Calculated properties

compound; symmetry; case; method; remark; result; expt.
InCdBiCl6; P312; -; EV93; -; harmonic mean of the directional hole effective masses 0.964 m_e; -
alpha-Bi2O3; P21/c; +0.8% biaxial strain in the (001) plane; r²SCAN; -; "total energy per atom referenced to zero strain 0.714 meV per atom; avg. in-plane stress (+ = tension) 0.836 GPa"; -
SrAgSCl; P4/nmm; +2.4% uniaxial strain along [001]; r2SCAN+D3(BJ)-ATM; -; "total energy per atom referenced to zero strain 1.736 meV per atom; σ (uniaxial, tension positive) 1.041 GPa"; -
Zn3SSe2; Cc; -; LDA; -; calculated bandgap energy 1.27 eV; -
Ti3O; R-3c; -; SevenNet-0 (machine-learned potential); -; mean atomic volume 13.9 Å³ per atom; Ti3O (P-31c): volume = 13.72 Å³/atom (diffraction)
LiYSe2; P3m1, No. 156; -; PBEsol; -; formation energy per atom -1.69 eV/atom; -
Ga4AlP3Sb2; R3m; -; PBEsol; -; formation energy per atom -0.25 eV/atom; -
BTe; P-3m1, No. 164; -; HSE06+D3(BJ); -; calculated minimum vertical band gap 3.371 eV; -
NaRbBi2Se4; C2, No. 5; -; PBEsol+D3(BJ); doubtful; harmonic mean of the directional hole effective masses 1.289 m_e; -
CaCuP; P6_3/mmc, No. 194; -; PBEsol; without LO-TO splitting; highest Γ-point phonon frequency 311 cm⁻¹; -
K2Na2TiTe4; C222, No. 21; -; PBEsol; -; mean atomic volume 39.1 Å³ per atom; -
TiNbAl; P63/mmc; -; PBEsol; -; bulk resistivity at room temperature 27.0 micro-ohm cm; -